r2SCAN and r2SCAN+rVV10 gives Zn3Te2Se in Cc an electronic permittivity of 7.43, an ionic permittivity of 2.72, a refractive index of 2.73, a birefringence of 0.006, a reflectance below the gap of 0.215 and an electronic polarisability of 25.5 Å³ per formula unit.

When NaMgF3 (Pnma) is measured, the refractive index is 1.364 (at 589 nm, 298 K, mean refractive index in sodium light) and the size of the birefringence is 0.003 (neighborite, at 589 nm). DFT-HSE06 gives NaMgF3 in Pnma an electronic permittivity of 1.87, a refractive index of 1.37, a birefringence of 0.001, a reflectance below the gap of 0.024 and an electronic polarisability of 2.98 Å³ per formula unit.

r2SCAN and r2SCAN+rVV10 gives AlCsH8N4 in P4/n, #85 an electronic permittivity of 2.81, an ionic permittivity of 5.94, a refractive index of 1.68, a birefringence of 0.036, a reflectance below the gap of 0.064 and an electronic polarisability of 12.8 Å³ per formula unit.

DFT-r2SCAN gives CaMg2Al2N4 in Cm an electronic permittivity of 4.76, an ionic permittivity of 10.3, a refractive index of 2.18, a birefringence of 0.054, a reflectance below the gap of 0.138 and an electronic polarisability of 14.3 Å³ per formula unit.

DFT-r2SCAN gives GaHf2Pd2Sb in I-42d, #122 an electronic permittivity of 18.0, an ionic permittivity of 3.95, a refractive index of 4.24, a birefringence of 0.014, a reflectance below the gap of 0.383 and an electronic polarisability of 24.5 Å³ per formula unit.

DFT-HSE06 predicts that MgH4C4O6 in C2/c, #15 has an electronic permittivity of 2.38, a refractive index of 1.54, a birefringence of 0.106, a reflectance below the gap of 0.046 and an electronic polarisability of 10.7 Å³ per formula unit.

PBEsol+U gives rhombohedral chromium(III) sulfide in R-3, #148 an electronic permittivity of 14.6, an ionic permittivity of 2.94, a refractive index of 3.83, a birefringence of 0.041, a reflectance below the gap of 0.343 and an electronic polarisability of 16.7 Å³ per formula unit.

DFT-r2SCAN gives BaHo2O5Zn in Pnma, #62 an electronic permittivity of 4.21, an ionic permittivity of 14.4, a refractive index of 2.05, a birefringence of 0.020, a reflectance below the gap of 0.119 and an electronic polarisability of 15.1 Å³ per formula unit.

DFT-r2SCAN gives Al14Ca11O32 in C2, #5 an electronic permittivity of 2.55, an ionic permittivity of 3.56, a refractive index of 1.60, a birefringence of 0.010, a reflectance below the gap of 0.053 and an electronic polarisability of 70.3 Å³ per formula unit.

DFT-HSE06 gives Ba3O9PdSn2 in P-3m1, #164 an electronic permittivity of 5.65, a refractive index of 2.38, a birefringence of 0.028, a reflectance below the gap of 0.166 and an electronic polarisability of 29.9 Å³ per formula unit.

r2SCAN+U and HSE06 gives CaNiO9P2V in Pnma, #62 an electronic permittivity of 3.20, an ionic permittivity of 6.51, a refractive index of 1.79, a birefringence of 0.026, a reflectance below the gap of 0.080 and an electronic polarisability of 16.7 Å³ per formula unit.

DFT-r2SCAN gives KZnP in P63/mmc an electronic permittivity of 6.86, an ionic permittivity of 3.48, a refractive index of 2.62, a birefringence of 0.850, a reflectance below the gap of 0.200 and an electronic polarisability of 11.4 Å³ per formula unit.

DFT-HSE06 gives NbO4Ti in C2/m, #12 an electronic permittivity of 5.19, a refractive index of 2.28, a birefringence of 0.230, a reflectance below the gap of 0.152 and an electronic polarisability of 11.0 Å³ per formula unit.

r2SCAN+U and HSE06 predicts that CoO6RuSr2 in C2/m, #12 has an electronic permittivity of 6.79, an ionic permittivity of 27.9, a refractive index of 2.61, a birefringence of 0.371, a reflectance below the gap of 0.198 and an electronic polarisability of 18.8 Å³ per formula unit.

DFT-HSE06 predicts that BaLaAuSe2S in Cmcm has an electronic permittivity of 6.70, a refractive index of 2.59, a birefringence of 0.141, a reflectance below the gap of 0.196 and an electronic polarisability of 25.4 Å³ per formula unit.

DFT-HSE06 gives AgHoSe2 in I41md, #109 an electronic permittivity of 7.45, a refractive index of 2.73, a birefringence of 0.141, a reflectance below the gap of 0.215 and an electronic polarisability of 15.9 Å³ per formula unit.

DFT-r2SCAN gives F7Rb3Ti in P4/mbm, #127 an electronic permittivity of 2.19, an ionic permittivity of 7.60, a refractive index of 1.48, a birefringence of 0.015, a reflectance below the gap of 0.037 and an electronic polarisability of 13.2 Å³ per formula unit.

As measured, Na2[B(OH)4]Cl (P4/nmm) has a refractive index of 1.503 (at 589 nm, along c). DFT-r2SCAN gives BClH4Na2O4 in P4/nmm, #129 an electronic permittivity of 2.32, an ionic permittivity of 2.48, a refractive index of 1.52, a birefringence of 0.016, a reflectance below the gap of 0.043 and an electronic polarisability of 9.11 Å³ per formula unit.

DFT-r2SCAN gives BaF6Zn2 in P-31m, #162 an electronic permittivity of 2.21, an ionic permittivity of 6.64, a refractive index of 1.49, a birefringence of 0.007, a reflectance below the gap of 0.038 and an electronic polarisability of 9.56 Å³ per formula unit.

DFT-HSE06 predicts that O12SnTaV3 in R3c, #161 has an electronic permittivity of 3.51, a refractive index of 1.87, a birefringence of 0.049, a reflectance below the gap of 0.093 and an electronic polarisability of 31.3 Å³ per formula unit.

DFT-HSE06 predicts that CuH10C10P2O2I in C2, #5 has an electronic permittivity of 3.39, a refractive index of 1.84, a birefringence of 0.261, a reflectance below the gap of 0.088 and an electronic polarisability of 33.3 Å³ per formula unit.

DFT-r2SCAN gives SrHfSi2O7 in C2 an electronic permittivity of 3.12, an ionic permittivity of 7.96, a refractive index of 1.77, a birefringence of 0.048, a reflectance below the gap of 0.077 and an electronic polarisability of 13.9 Å³ per formula unit.

In experiments on ZrS2 (P-3m1), the electronic permittivity is 9.23 (CdI2 type, in the basal plane, 298 K, infrared reflectance) and the refractive index is 1.74 (at 589 nm, least principal value). DFT-HSE06 predicts that 1T-zirconium disulfide in P-3m1, #164 has an electronic permittivity of 7.35, a refractive index of 2.71, a birefringence of 0.751, a reflectance below the gap of 0.212 and an electronic polarisability of 11.1 Å³ per formula unit.

DFT-r2SCAN gives thallium(I) oxalate in P21/c, #14 an electronic permittivity of 3.88, an ionic permittivity of 8.63, a refractive index of 1.97, a birefringence of 0.262, a reflectance below the gap of 0.107 and an electronic polarisability of 15.1 Å³ per formula unit.

DFT-r2SCAN gives CuLuS3Sr in Cmcm, #63 an electronic permittivity of 6.05, an ionic permittivity of 8.52, a refractive index of 2.46, a birefringence of 0.178, a reflectance below the gap of 0.178 and an electronic polarisability of 18.9 Å³ per formula unit.

DFT-HSE06 predicts that GeO6SrTe in P312, #149 has an electronic permittivity of 3.12, a refractive index of 1.77, a birefringence of 0.149, a reflectance below the gap of 0.077 and an electronic polarisability of 12.0 Å³ per formula unit.

In the lab, Cl2Hg3Te2 (I213) shows a refractive index of 2.68 (at 700 nm, measured dispersion). DFT-HSE06 predicts that Cl2Hg3Te2 in I213, #199 has an electronic permittivity of 6.41, a refractive index of 2.53, a birefringence of 0.000, a reflectance below the gap of 0.188 and an electronic polarisability of 31.0 Å³ per formula unit.

DFT-r2SCAN gives Ti3TeO8 in P1 an electronic permittivity of 3.52, an ionic permittivity of 6.04, a refractive index of 1.88, a birefringence of 0.221, a reflectance below the gap of 0.093 and an electronic polarisability of 23.8 Å³ per formula unit.

DFT-r2SCAN gives PbFCl-type praseodymium oxychloride an electronic permittivity of 4.06, an ionic permittivity of 9.33, a refractive index of 2.01, a birefringence of 0.062, a reflectance below the gap of 0.113 and an electronic polarisability of 6.91 Å³ per formula unit.

r2SCAN and HSE06 gives Ca3Cl2Cu2O4 in I4/mmm, #139 an electronic permittivity of 4.12, an ionic permittivity of 7.82, a refractive index of 2.03, a birefringence of 0.212, a reflectance below the gap of 0.116 and an electronic polarisability of 19.3 Å³ per formula unit.

r2SCAN+U and HSE06 gives gamma-cobalt metavanadate in P-1, #2 an electronic permittivity of 5.12, an ionic permittivity of 10.0, a refractive index of 2.26, a birefringence of 0.184, a reflectance below the gap of 0.150 and an electronic polarisability of 13.7 Å³ per formula unit.

When K2HfF6 (C2/c) is measured, the refractive index is 1.449 (monoclinic, single crystal, least principal value). DFT-r2SCAN gives K2HfF6 in C2/c an electronic permittivity of 2.22, an ionic permittivity of 5.53, a refractive index of 1.49, a birefringence of 0.027, a reflectance below the gap of 0.039 and an electronic polarisability of 8.82 Å³ per formula unit.